HSEsol gives orthorhombic BeSiN2 (-1.5% biaxial strain in the (001) plane) a calculated minimum vertical band gap of 6.446 eV.
HSEsol predicts that Mo3WO12 [Cm] has a calculated minimum vertical band gap of 2.918 eV.
DFT (PBEsol) gives CdGeAs2 [I-42d] (on the lattice of CdGeP2) a calculated minimum vertical band gap of 0.361 eV. Experiment gives unstrained CdGeAs2 (I-42d) a band gap of 0.57 eV.
RS-DDH gives C10H8N2 [P21/c] (+1% uniaxial strain along [001]) a calculated minimum vertical band gap of 5.811 eV.
LC-ωPBE predicts that BaLaO6I [P312] has a calculated minimum vertical band gap of 9.219 eV.
HSE06@PBE predicts that ZnSiO3 [R32] (-1.5% biaxial strain in the (0001) plane) has a calculated minimum vertical band gap of 5.898 eV.
r2SCAN meta-GGA gives wurtzite-stannite Cu2ZnSnS4 (at 4 GPa) a calculated minimum vertical band gap of 0.564 eV.
DD-r2SCANH gives CdSn2O2Br2 [C2/m] a calculated minimum vertical band gap of 3.384 eV.